When a neutral Si vacancy in zinc-blende SiGe (space group F-43m) (54-atom cell) is calculated with DFT (r2SCAN) (remark: doubtful), the total spin moment per cell is 0.250 μ_B and the max. atomic spin moment ms is 0.016 μ_B. We ran DFT (LDA) on the (100) facet of MgSb2O6 (space group P4_2/mnm) (7.1 Å film) and found that its calculated minimum direct band gap is 1.839 eV. In the lab, bulk MgSb2O6 (P42/mnm) shows an optical gap of 4.3 eV (powder, optical). When a sheet of W4SeS7 (space group R3m) (2 layers) is calculated with HSE06@PBE (remark: doubtful), the electron affinity is 3.65 eV. When a two-dimensional structure of Ga2TeSe (space group P6_3mc) (3 layers) is calculated with HSE06@PBE, the calculated minimum direct band gap is 1.272 eV. Experiment gives GaTe0.5Se0.5 (alloy, monoclinic, C2/m) a band gap of 1.8 eV (nanostructure, photoluminescence). We ran DFT (LDA) on the (001) facet of CrB (space group Cmcm) (7.2 Å film) (remark: doubtful) and found that its average DOS within approximately ±0.2 eV of the Fermi level is 1.006 states/eV per atom. We ran PET-OMat-S (machine-learned potential) on Ni3Ga2Sn2 (space group C2/m) and found that its formation energy per atom is -0.26 eV atom⁻¹. When the (10-10) facet of Ga3ScAl2N6 (space group P31m) (9.7 Å film) is calculated with DFT-PBEsol, the electron affinity is 3.72 eV. When the (11-20) facet of CdHgSTe (space group R3m) (6.6 Å film) is calculated with DFT (LDA), the IP is 5.57 eV.